Computed values

Task: estimate the LDA (VWN) result for strontium hafnium bismuth antimonide (SrHfBi2Sb4) (No. 123) (under an applied pressure of 2 GPa) (remark: doubtful: the k-mesh, or the interpolation on it, may be too coarse).
Answer: density of states at the Fermi level 0.730 states/eV per atom

Task: estimate the vdW-DF-cx result for In2B3N5 (No. 42) (under an applied pressure of 0.5 GPa) (remark: doubtful).
Answer: direction-averaged hole mass mh (harmonic mean) 1.062 m_e

Q: What does SevenNet-0 (machine-learned potential) give for intermetallic Fe2MnNi (No. 166)?
A: The Hill shear modulus is 69.83 GPa, the Young's modulus (Voigt–Reuss–Hill average) is 184.7 GPa, the elastic stiffness c11 is 309.6 GPa, the elastic stiffness c12 is 95.83 GPa, the elastic stiffness c13 is 79.48 GPa and the elastic stiffness c33 is 447.6 GPa.

Task: estimate the PBE result for TaCo6GeSi (No. 174) (without spin polarization) (remark: doubtful: it includes the strain energy of another functional's geometry).
Answer: ΔE vs. the FM-initialized calculation 11.42 meV per Co atom

Q: What does MACE-MPA-0 (machine-learned potential) give for RhCo3 (Cmmm)?
A: The compression modulus is 207 GPa.

Q: What does PBE give for intermetallic Cu6PdSn (No. 123)?
A: The mean atomic volume is 13.8 A^3/atom.

Task: estimate the MS2 result for SiC (No. 8).
Answer: DOS near EF (about ±0.2 eV) 0.181 states/eV per atom

Q: What does rev-vdW-DF2 give for Mo3WSe6Te2 (No. 156) (uniaxial strain ε = -2% along [1-100])?
A: The mean atomic volume is 21.4 A^3/atom.

Q: What does r2SCAN+rVV10 give for intermetallic CoAgAl2 (No. 123) (using the CoCuAl2 cell parameters)?
A: The net spin moment is 0.16 μ_B/atom.

Q: What does vdW-DF-C09 give for ordered In0.25Ga0.75Sb (No. 160) (under an applied pressure of 8 GPa)?
A: The mean atomic volume is 27.1 A^3/atom.

Task: estimate the PBEsol result for zirconium tungsten carbide (Zr2W2C3) (No. 160) (under biaxial strain of +1% in the (0001) plane).
Answer: DOS near EF (about ±0.2 eV) 0.463 states/eV per atom, E_strain 3.471 meV/atom and average in-plane normal stress (+ tensile, − compressive) 4.313 GPa

Q: What does PBE give for Zr2NSe (P4/mmm)?
A: The DOS near EF (about ±0.2 eV) is 0.611 states/eV per atom and the average Fermi velocity is 7.055 10⁵ m/s.

Task: estimate the optB88-vdW result for intermetallic Mn2Fe2Co (No. 8) (under biaxial strain of +2.4% in the (001) plane) (remark: doubtful).
Answer: DOS near EF (about ±0.2 eV) 1.519 states/eV per atom, spin polarisation of the electronic states near the Fermi level -9.77 % and highest spin magnetic moment among all atomic sites 1.286 μ_B

Task: estimate the PBE result for lanthanum iron titanium oxide (LaFe2TiO6) (No. 156).
Answer: formation enthalpy -2.00 eV per atom

Task: estimate the MACE-MPA-0 (machine-learned potential) result for ordered TiSi0.625Ge0.375 (No. 6).
Answer: formation enthalpy -0.60 eV per atom

Task: estimate the r2SCAN result for Al3B5N8 (P3m1) (at 2 GPa).
Answer: DOS near EF (about ±0.4 eV) 0.161 states/eV per atom

Task: estimate the PBE result for scandium cadmium sulfide (Sc2CdS4) (No. 122).
Answer: formation enthalpy -1.45 eV per atom

Task: estimate the PBE result for hexagonal WSi2 (No. 181).
Answer: compression modulus 220 GPa
Experimentally, WSi2 (I4/mmm) has a bulk modulus of 222 GPa.

Task: estimate the PET-OMAD-S (machine-learned potential) result for L12 AuPd3 (No. 221) (under biaxial strain of +2% in the (110) plane).
Answer: E_strain 8.601 meV/atom and average in-plane normal stress (+ tensile, − compressive) 4.694 GPa

Task: estimate the GW (G0W0 from PBE) result for cubic TaBiBa2O6 (under biaxial strain of +1.6% in the (001) plane).
Answer: computed smallest direct gap 3.582 eV
Measurements on TaBiBa2O6 (R-3) find a band gap of 3.2 eV (film, 40 nm, optical absorption).

Task: estimate the PBEsol result for ZnGeCSe (I212121) (+3% biaxial strain in the (100) plane).
Answer: E_strain 11.71 meV/atom and average in-plane normal stress (+ tensile, − compressive) 3.845 GPa

Task: estimate the PET-MAD-S 1.6 (machine-learned potential) result for AgCuHgI4 (P222) (remark: without LO-TO splitting).
Answer: highest Γ-point phonon frequency 140 cm-1

Task: estimate the PBE+D3(BJ) result for tantalum tungsten sulfide (TaWS4) (No. 164).
Answer: mean atomic volume 18.1 A^3/atom

Task: estimate the SevenNet-l3i5 (machine-learned potential) result for Ta2W3C2N3 (Pm).
Answer: mean atomic volume 10.7 A^3/atom